Calculated properties

Formula  Symmetry  System  Functional  Calculated Eg [eV]  experiment
HfSeTe  P3m1  uniaxial strain ε = +3.6% along [11-20]  HSE06+D3(BJ)  0.00  -
hcp indium metal  -  unrelaxed symmetry: Cmcm  sX-LDA  0.00  In (phase not stated): band gap = 0 eV (a metal, no gap)
LuGa4AlP6  P3m1  -  DFT (r2SCAN)  1.44  -
4H-tin(IV) sulfide  -  biaxially strained by +1.5% in the (0001) plane  HSE06+D3(BJ)  2.02  unstrained SnS2 (4-layer polytype, P63mc): band gap = 2.22 eV (optical absorption)
RbKLi2Se2  P4mm  under biaxial strain of +3% in the (110) plane, other dimensions fixed  DD-RSH-CAM  4.11  -
MgCdHg3S5  R3m  -  hybrid DFT (HSE06)  1.13  -
chalcopyrite silver indium diselenide  -  -  WC  0.00  band gap = 1.2 eV (chalcopyrite, direct)
BaMgAu2Al2  P-3m1  -  AM05  0.00  -
ZrSe2Br2  C2/m  -  HSE03+SOC  1.81  -
Rb2MgCl2Br2  I4/mmm  -  hybrid DFT (HSE06)  5.53  -
TiRu2Al3  Pm  -  r2SCAN+SOC  0.00  -
InGaBi2S2  Cm  +1.12% shear strain between [001] and [010]  r2SCAN+D3(BJ)  0.65  -
Cu2InAlTe4  I-4  -  HSE12  1.91  -
GaAlN2  Pmmn  at 4 GPa  hybrid DFT (HSE06)  3.64  -
2H-silver aluminum oxide  -  -  LC-ωPBE  8.45  AgAlO2 (Pna21): band gap = 2.83 eV
Si2Br  R-3m  in the unit cell of Si2Cl  hybrid DFT (HSE06)  1.61  -
TaCo2B2  I4/mmm  biaxially strained by -0.75% in the (110) plane  hybrid DFT (HSE06)  0.00  -
NaAlAsH  P63mc  -  DFT (PBEsol)  1.94  -
Ag2NaIrH6  Fm-3m  -  DFT (LDA)  2.54  -
YZrP2  R-3m  -  WC  0.00  -
MgHfZn6  P4/mmm  -  rSCAN  0.00  -
cubic perovskite potassium tantalum oxide  -  uniaxial strain ε = +0.5% along [110]  ωB97X  8.50  KTaO3 (Pm-3m): band gap = 3.5 eV (n-type)
LuHfTaO6  P42nm  -  DD-r2SCANH  5.95  -
In3Al4P4As3  R3m  -  HSE12  1.55  -